First-principles data

PBEsol gives CaFe2O4 (calcium ferrite) [Cmcm, orthorhombic] (-2% axial strain in the [001] direction) a maximum first-shell O–neighbour separation r_max of 2.092 angstrom and an average lateral strain of 0.296 %.
PBE predicts that titanium niobium silicide (TiNbSi4) [F222, orthorhombic] has an electronic DOS in a window of about ±0.2 eV centered on the Fermi energy of 0.263 states/eV per atom.
PBE gives WMoZn12 intermetallic [R-3m, rhombohedral] (-4.5% biaxial strain in (0001), no Poisson relaxation) a mean distance to the closest neighbouring atom of 2.596 angstrom, a minimum first-shell distance around Mo of 2.598 angstrom and a maximum first-shell Mo–neighbour separation r_max of 2.678 angstrom.
PBE gives Si2Bi2O [I4/mmm, tetragonal] a cell volume per atom of 31 Å3/atom.
vdW-DF predicts that CaVAsO6 [Cm, monoclinic] has a cell volume per atom of 15 Å3/atom.
CHGNet 0.3.0 (machine-learned potential) gives potassium barium silicide (K2BaSi4) [Ima2, orthorhombic] (+1.5% (001) biaxial strain) (remark: doubtful: it relaxed to a cell whose proportions differ from the given one's by over 8%) a cell volume per atom of 31 Å3/atom.
PET-OMat-S (machine-learned potential) predicts that TiWRh2 intermetallic [P4/mmm, tetragonal] has a ΔE_f of -0.4 eV/atom.
PBE0@PBE gives beryllium cadmium zinc selenide (BeCd2ZnSe4) [Pm, monoclinic] (+0.75% (100) biaxial strain) a theoretical energy gap of 2.5 eV.
MACE-MPA-0 (machine-learned potential) predicts that titanium zirconium molybdenum germanide (Ti2ZrMoGe4) [C2/m, monoclinic] (remark: without LO-TO splitting) has a top zone-centre optical mode of 260 cm^-1.
PBE+D3(BJ) gives Hf2ZrS6 [C2/m] (-0.5% biaxial strain in the (001) plane) a harmonic mean of the directional hole effective masses of 0.638 m_0, a strain energy of 0.638 meV/atom and a ⟨σ_∥⟩ (tension positive) of -0.853 GPa.
r2SCAN predicts that ScCN [C2/m, monoclinic] (using the ThCN cell parameters) has an electronic DOS in a window of about ±0.2 eV centered on the Fermi energy of 0.875 states/eV per atom.
In experiments on unstrained NbS2Cl2 (C2/m), the band gap is 1.89 eV (single crystal, 298 K, indirect, optical absorption). LDA predicts that NbS2Cl2 [C2/m] (-2.4% uniaxial strain along [100], other dimensions held) has a theoretical energy gap of 1.0 eV.
MACE-MPA-0 (machine-learned potential) gives titanium vanadium tin sulfide (TiVSn2S8) [C2/m, monoclinic] a Hill shear modulus of 23.32 GPa and a modulus of elasticity (Hill average) of 59.22 GPa.
PBE predicts that gallium titanium oxide (GaTiO3) [R-3, rhombohedral] (remark: doubtful: it includes the strain energy of another functional's geometry) has a ΔE_f of -2.3 eV/atom.
HSE03 gives a 2D slab of GeCrTe3 an ionization potential of 5.1 eV.
PBE gives bismuth ruthenium iron oxide (Bi2RuFeO6) [R3, rhombohedral] (+0.8% axial strain in the [0001] direction) an electronic DOS in a window of about ±0.2 eV centered on the Fermi energy of 0.671 states/eV per atom, a spin polarization ratio near the Fermi energy of -3.24 %, a maximum local spin moment of 3.680 μB, a strain energy of 0.407 meV/atom and a σ (uniaxial, tension positive) of 0.510 GPa.
PBEsol0 gives HfZr2TiO8 [C222] (-1.6% uniaxial strain along [001]) a theoretical energy gap of 5.4 eV.
AM05 gives niobium titanium molybdenum nitride (NbTi2MoN4) [P4/mmm, tetragonal] an electronic DOS in a window of about ±0.2 eV centered on the Fermi energy of 0.531 states/eV per atom.
PET-OMat-S (machine-learned potential) predicts that titanium tantalum silicide (TiTaSi2) [P4/mmm, tetragonal] has a Hill shear modulus of 40.62 GPa, a modulus of elasticity (Hill average) of 110.6 GPa, an elastic constant C11 of 190.1 GPa, an elastic constant C12 of 165.3 GPa, an elastic constant C13 of 41.45 GPa and an elastic constant C33 of 324.4 GPa.
PBE gives RhPb [P63/mmc] (on the lattice of RhSn) a total DOS at the Fermi energy of 0.340 states/eV per atom and an average band velocity magnitude at E_F of 8.131 10⁵ m/s.
rSCAN gives a 2D slab of SnGeSeTe (uniaxial Δa/a_0 = +0.8%, with a the shortest lattice vector) a theoretical minimum vertical band gap of 0.839 eV.
LDA gives TiTaSiGe [Pmmm] (+1.5% biaxial strain in the (001) plane) an electronic DOS in a window of about ±0.2 eV centered on the Fermi energy of 0.487 states/eV per atom.
PET-MAD-S 1.6 (machine-learned potential) predicts that SnSiGe2O8 [P2/m, monoclinic] (sheared by +2.25% between the [001] and [010] axes) has a lowest Γ-point phonon frequency excluding acoustic modes (imaginary reported as negative) of 149.5 cm^-1.
PBEsol predicts that Al5P3As2 [R3m] (+2% uniaxial strain along [0001], other dimensions held) has a theoretical minimum vertical band gap of 1.948 eV.
PBEsol predicts that ScTe (scandium monotelluride) [Fm-3m, cubic] has an electronic DOS in a window of about ±0.2 eV centered on the Fermi energy of 0.716 states/eV per atom, an average band velocity magnitude at E_F of 5.805 10⁵ m/s, a Hill shear modulus of 31.65 GPa, a modulus of elasticity (Hill average) of 82.75 GPa, an elastic constant C11 of 180.3 GPa and an elastic constant C12 of 17.26 GPa.
revPBE predicts that indium aluminum nitride (In3AlN4) [P-43m, cubic] has a theoretical energy gap of 0.4 eV.
As measured, PtTe2 (P-3m1) has a volume of 24.43 Å³/atom (diffraction). WC predicts that PtTe2 (platinum ditelluride) [P-3m1, trigonal] has a cell volume per atom of 24 Å3/atom.
r2SCAN gives Mg3Zn4O7 [Cm] (Cm order with 43% unlike pairs) an energy relative to the Cm ordering with 48% unlike pairs of 0.769 meV/atom.
r2SCAN predicts that cadmoselite (cadmium selenide) (remark: without LO-TO splitting) has a top zone-centre optical mode of 184 cm^-1.
SCAN predicts that tantalum titanium nitride (TaTiN2) [Imm2, orthorhombic] (+3% (010) biaxial strain) has an electronic DOS in a window of about ±0.2 eV centered on the Fermi energy of 0.702 states/eV per atom and an average band velocity magnitude at E_F of 2.398 10⁵ m/s.
PBEsol predicts that lithium strontium niobium sulfide (Li2SrNb2S7) [I4/mmm, tetragonal] has a cell volume per atom of 20 Å3/atom.
PBE gives tantalum niobium oxide (TaNbO5) [Pmc2_1, orthorhombic] (-1.5% axial strain in the [100] direction) (remark: doubtful) a m_e* of 0.66 m_0.